Computed values

crystal & space group & system & method & remark & result & observed \\
\hline
hexagonal BaNiAs (barium nickel arsenide) & No. 187 & - & DFT-HSE06 & without LO-TO splitting & highest Γ-point phonon frequency 224 1/cm & - \\
rhombohedral CaMnF$_6$ (calcium manganese fluoride) & No. 148 & uniaxial strain ∥ [0001]: -1.5% & DFT-HSE06 & without LO-TO splitting & highest Γ-point phonon frequency 655 1/cm & - \\
MgZn2O3 & P31m & - & r2SCAN+D3(BJ) & - & calculated min. direct gap 2.018 eV & MgZn2O3 (alloy, P63mc): band gap 3.99 eV (film, optical transmission) \\
orthorhombic CaPbHf$_2$O$_6$ (calcium lead hafnium oxide) & No. 44 & biaxially strained by +1% in the (100) plane & DFT-PBEsol & - & calculated band-gap energy 3.2 eV & - \\
trigonal ScTiSnN (scandium titanium tin nitride) & No. 164 & - & r2SCAN+SOC & - & DOS within ~0.2 eV of E$_F$ 0.471 states/eV per atom & - \\
orthorhombic HfMoSi (hafnium molybdenum silicide) & No. 46 & - & vdW-DF-C09 & - & ΔE$_f$ -0.6 eV atom⁻¹ & - \\
CoCu4Sn & F-43m & - & DFT-HSE06 & not the ground state & bulk modulus B 108 GPa & - \\
LaAuZn2Sn & I4mm & - & WC & - & ΔE$_f$ -0.5 eV atom⁻¹ & - \\
L12 CrPd$_3$ & - & - & mBEEF & not the ground state & DOS within ~0.2 eV of E$_F$ 1.329 states/eV per atom; average electron speed at the Fermi level 2.793 10⁵ m/s; near-E$_F$ spin polarization 46.23 %; maximum local spin moment 3.462 μB & - \\
tetragonal AlGaP$_2$ (aluminum gallium phosphide) & No. 115 & (2,2) superlattice & DFT-PBEsol & - & average lattice thermal conductivity at room temperature 40.26 W/m-K; κ$_L$ perpendicular to c at room temperature 44.80 W/m-K; phonon thermal conductivity along the c-axis at room temperature 31.18 W/m-K; average κ$_L$ at room temperature (isotopically pure) 41.35 W/m-K & - \\
rhombohedral Ba-Au compound Ba$_2$Au$_3$ & No. 166 & - & DFT-PBEsol & - & calculated band-gap energy 0.0 eV & - \\
monoclinic Ge$_5$STe$_4$ & No. 12 & - & SevenNet-l3i5 (machine-learned potential) & - & softest optical mode frequency at q = 0 (negative if unstable) -89.87 1/cm & - \\
rhombohedral Sr$_3$Bi$_2$Se$_6$ (strontium bismuth selenide) & No. 166 & uniaxial strain ∥ [1$\bar{1}$00]: -0.5% & HISS & - & calculated band-gap energy 1.5 eV & - \\
tetragonal Fr$_2$RhF$_5$ (francium rhodium fluoride) & No. 123 & - & DFT-HSE06 & - & calculated min. direct gap 2.631 eV; maximum local spin moment 0.001 μB & - \\
orthorhombic Mn-Pt compound MnPt & No. 51 & - & LDA (VWN) & - & net spin moment 0.0 μB/atom & - \\
Ge & - & 3 GPa & vdW-DF-cx & - & mean atomic volume 22 Å^3/atom & Ge (Fd-3m) at ambient pressure: volume 22.64 Å³/atom (298 K, diffraction) \\
CuAlCl4 & I-4 & - & DFT-r2SCAN & - & calculated band-gap energy 3.2 eV & CuAlCl4 (P-42c): optical gap 4.3 eV (powder, diffuse reflectance edge) \\
tetragonal Zr-In compound ZrIn$_3$ & No. 139 & biaxially strained by +1.2% in the (001) plane & DFT-HSE06 & - & calculated band-gap energy 0.0 eV & - \\
rhombohedral RbZnCdBO$_3$Cl$_2$ & No. 146 & - & MACE-MPA-0 (machine-learned potential) & - & mean atomic volume 24 Å^3/atom & - \\
cubic Ni$_6$Zn$_2$N (nickel zinc nitride) & No. 225 & - & DFT-HSE06 & - & ΔE$_f$ -0.1 eV atom⁻¹ & - \\
hexagonal SiC & No. 194 & - & DFT-PBEsol & - & DOS within ~0.2 eV of E$_F$ 0.125 states/eV per atom; energy relative to the P63mc phase 707.3 meV atom⁻¹ & - \\
trigonal Zn$_2$SeTe & No. 156 & - & DFT-HSE06 & - & calculated band-gap energy 1.5 eV & ZnSe0.5Te0.5 (alloy, F-43m): band gap 2.3 eV \\
orthorhombic TaSi$_2$C$_3$ & No. 44 & - & DFT-HSE06 & - & softest optical mode frequency at q = 0 (negative if unstable) 162.2 1/cm & - \\
K2Li2STe & P4mm & - & SCAN & - & calculated band-gap energy 3.0 eV & - \\